First-principles data

formula; symmetry; case; method; remark; result; experiment
cubic Ga4Mn; Im-3m; 2 GPa; DFT (PBEsol); -; theoretical band gap 0.00 eV; Ga4Mn (Im-3m) at ambient pressure: band gap 0 eV (a metal, no gap)
trigonal TaNb2ZrS8; P3m1; -; rVV10; -; volume 20.8 Å³ per atom; -
tetragonal AgAuZr2; P4mm; -; SevenNet-0 (machine-learned potential); -; "elastic constant C44 37.66 GPa; Poisson's ratio (Hill average) 0.382; longitudinal speed of sound in a polycrystal 3.849 km/s; transverse speed of sound in a polycrystal 1.682 km/s; elastic Debye temperature 207.4 K"; -
cubic AlCo; P213; -; PBEsol+SOC; -; theoretical band gap 0.00 eV; AlCo (Pm-3m): band gap 0 eV (metallic, no gap)
cubic Ti3HfCN3; Pm-3m; -; DFT (PBEsol); -; "lowest optical phonon at the zone centre (negative if imaginary) 202.2 cm⁻¹; electron-phonon coupling constant λ 0.542; electrons' mean free path at 300 K 5.546 nm"; -
TeS2; C2; +3.6% biaxial strain in the (100) plane; rev-vdW-DF2; doubtful: it relaxed to a cell whose proportions differ from the given one's by over 8%; volume 25.8 Å³ per atom; -
ilmenite-type ZnSiO3; -; 5 GPa; DFT (r2SCAN); -; volume 8.8 Å³ per atom; ZnSiO3 (C2/c) at ambient pressure: volume 11.05 Å³/atom (diffraction)
orthorhombic CuCoZr4; Cmmm; -; HISS; -; lowest optical phonon at the zone centre (negative if imaginary) 94.78 cm⁻¹; -
trigonal Te4As3PCl4; P3m1; -; rVV10; -; volume 27.0 Å³ per atom; -
tetragonal InCdCa2; P4/mmm; -; PET-OMat-S (machine-learned potential); without LO-TO splitting; top optical phonon 152 cm⁻¹; -
Na3PO4; I-42m; -; DFT (r2SCAN); -; "lowest optical phonon at the zone centre (negative if imaginary) 130.1 cm⁻¹; mean electronic relative permittivity 2.184; long-wavelength refractive index (mean over directions) 1.478; birefringence (extraordinary less ordinary index) 0.008"; Na3PO4 (P-421c): refractive index 1.499 (at 589 nm, middle principal value)
triclinic MoTa5; P-1; -; hybrid DFT (HSE06); -; theoretical band gap 0.00 eV; -